DFT results

Compound & Space group & Case & Method & Result & experiment \\
\hline
orthorhombic CdIn$_4$Sb$_4$Se & Imm2, no. 44 & - & HSE06+D3 & theoretical smallest direct band-gap energy E$_g$,dir 0.58 eV; theoretical E$_g$ (with SOC) 0.40 eV; ρ 5.85 g/cm³; signed distance to the hull of all other phases (positive above) 24 meV per atom & - \\
RhSb & Pnma & - & r2SCAN+rVV10 & ΔH$_f$ -0.53 eV per atom & - \\
rhombohedral ZnIn$_2$S$_4$ & R3m, no. 160 & - & r2SCAN+rVV10 & volume per atom 22.7 Å³/atom & volume = 22.90 Å³/atom (diffraction) \\
γ-Mg$_2$SiO$_4$ & - & - & HSE06 hybrid DFT & N$_v$*K* (electrons, HSE06) 1; m$_e$* (HSE06, lightest direction) 0.41 m_e; m$_e$* (HSE06, heaviest direction) 0.41 m_e; minimum vertical separation between the two lowest conduction bands near the CBM (HSE06) 1.89 eV; assured electron Fermi-surface complexity factor N$_v$*K* at the HSE06 level 1; assured electron density-of-states effective mass (HSE06) 0.40 m_e & - \\
monoclinic La$_4$GeAsTe$_2$ (111) surface & P2/m, no. 10 & - & r2SCAN+rVV10 & surface energy σ 0.71 J/m2 & - \\
ScCo3Zn9 & C2/m & - & r2SCAN meta-GGA & ρ 7.48 g/cm³; signed distance to the hull of all other phases (positive above) 20 meV per atom; cohesive energy (E$_{coh}$) 2.55 eV per atom; DOS at the Fermi level 0.44 per eV per atom & - \\
monoclinic HfZrC & C2/m, no. 12 & - & r2SCAN meta-GGA & volume per atom 16.8 Å³/atom & - \\
AgAlCr4Te8 & F-43m & - & r2SCAN meta-GGA & ΔH$_f$ -0.46 eV per atom & - \\
Mg2Ge3O8 & P4332 & - & a fit to the RPA's screening (on r2SCAN's bands) & screening parameter μ 1.41 Å⁻¹ & - \\
keutschite (AgCu$_2$AsS$_4$) & - & Cu vacancy defect (v$_{Cu}$) & the study of a defect (r2SCAN, against HSE06's band edges) & formation energy of the defect with the Fermi level at mid-gap, under growth conditions that favour it 0.03 eV & - \\
orthorhombic MgZn$_2$O$_3$ & Immm, no. 71 & - & r2SCAN meta-GGA & ρ 5.33 g/cm³; signed distance to the hull of all other phases (positive above) 364 meV per atom; cohesive energy (E$_{coh}$) 3.90 eV per atom & - \\
hexagonal La$_5$Sb$_3$ & P6$_3$/mcm, no. 193 & - & r2SCAN+rVV10 & elongation of the crystal's equilibrium form 1; flatness of the equilibrium crystal shape 1.11; Wulff area fraction of the main facet family 30 %; mean surface energy of the equilibrium morphology 0.968 J/m2; formation energy of a 5 nm nanoparticle -0.942 eV per atom; Wulff shape sphericity Ψ 0.97 & - \\